hafnium(IV) selenide (HfSe$_2$) (space group P6$_3$/mmc, No. 194) / rVV10 (remark: without LO-TO splitting) / highest zone-center phonon frequency 220 cm⁻¹
cadmium sodium oxide CdNaO$_2$ (space group P4/mmm, No. 123) / DFT (PBEsol) / volume 12 Å³ per atom
AuSbCl$_2$I$_2$ (space group P3m1, No. 156) / PBE+D3(BJ) / formation energy -0.3 eV per atom
lead zirconium tin oxide Pb$_2$ZrSnO$_6$ (space group P4mm, No. 99) / DFT (PBEsol) / density 8.519 g/cm³ / mean distance to the nearest neighbour 2.135 Å / lattice constant a 5.791 Å / lattice constant c 4.187 Å / mean distance from the Sn site to its 5 nearest neighbours 2.043 Å
elemental tin (Sn) (space group P6$_3$/mmc, No. 194) / SCAN / volume 35 Å³ per atom [measured: Sn (I41/amd): volume 27.05 Å³/atom (diffraction)]
half-Heusler hafnium nickel stannide, -4.5% axial strain along [111] at fixed cross-section / PET-MAD-S 1.6 (machine-learned potential) / lowest optical phonon at the zone centre (negative if imaginary) 183.9 cm⁻¹
CdZnO2 (space group P3m1), +0.75% biaxial strain in the (0001) plane / PET-OMat-S+D3(BJ) (machine-learned potential) / volume 14 Å³ per atom
CsCl-type thorium monophosphide / PBEsol+SOC / density of states within about 0.2 eV of the Fermi level 0.747 states/eV per atom / mean Fermi velocity 5.049 10⁵ m/s
rutile zinc(II) fluoride (space group P4$_2$/mnm, No. 136) / DFT (PBE) / volume 12 Å³ per atom [measured: volume 11.56 Å³/atom (diffraction)]
yttrium scandium indium nitride Y$_3$Sc$_2$InN$_6$ (space group P3m1, No. 156), +1% biaxial strain in (0001), no Poisson relaxation / DFT (PBE) / calculated smallest direct gap 1.104 eV
calcium lead iodide CaPb$_3$I$_8$, atomically thin sheet, +3% in-plane biaxial strain / RPBE / lowest optical phonon at the zone centre (negative if imaginary) 24.05 cm⁻¹
As$_4$O$_3$S$_3$ (space group C2, No. 5) / PBE+D3 / volume 21 Å³ per atom
scandium silicide Sc$_5$Si$_3$ (space group P6$_3$/mcm, No. 193) / DFT (PBE) / formation energy -0.8 eV per atom [measured: formation enthalpy -719.1 kJ/mol (solute-solvent drop calorimetry at 1473 K)]
AlGa$_5$N$_4$P$_2$ (space group Cm, No. 8), +2% (001) biaxial strain / DFT (PBE) / energy relative to the unstrained cell 7.867 meV/atom / mean in-plane stress, positive in tension 4.380 GPa
chromium arsenide Cr$_2$As (space group P4/nmm, No. 129), +1% (001) biaxial strain / DFT (LDA) / strain normal to the (001) plane -0.659 %
Ge$_3$Si$_3$N$_8$ (space group Pm, No. 6), +2% (010) biaxial strain / DFT (PBEsol) / lattice constant a 7.975 Å / lattice constant b 2.970 Å / lattice constant c 7.985 Å / density 4.182 g/cm³ / mean distance to the nearest neighbour 1.780 Å / shortest distance from N to its first shell of neighbours 1.755 Å
cobalt digermanide (CoGe$_2$) (space group Cmce, No. 64), pressure: 2 GPa / DFT (PBEsol) / volume 14 Å³ per atom
KClF$_2$ (space group R$\bar{3}$m, No. 166) / DFT (PBEsol) / bulk modulus 23 GPa
baddeleyite (zirconium(IV) oxide), -1.5% (001) biaxial strain / DFT (PBEsol) / mean electron effective mass 1.41 electron masses
zirconium nickel silicide ZrNiSi$_2$ (space group Pmn2$_1$, No. 31), +1% (001) biaxial strain / DFT (PBEsol) / longest distance from Zr to its first shell of neighbours 3.409 Å / strain normal to the (001) plane -0.760 %
molybdenum monophosphide (MoP) (space group P$\bar{6}$m2, No. 187) / DFT (PBEsol) / density of states within about 0.2 eV of the Fermi level 0.388 states/eV per atom / mean Fermi velocity 6.255 10⁵ m/s
titanium platinum silicide Ti$_3$PtSi$_4$ (space group Pm, No. 6), -1.6% (001) biaxial strain / MACE-MPA-0 (machine-learned potential) / energy relative to the unstrained cell 3.605 meV/atom / mean in-plane stress, positive in tension -2.293 GPa
MnFeCo$_2$Ni$_4$ intermetallic (space group Pmm2, No. 25), +1% uniaxial strain parallel to [001] / DFT (PBEsol) / net magnetic moment 1.3 μB per atom
MgLa4HgSe8 (space group I-4) / DFT (PBE) / calculated smallest direct gap 0.512 eV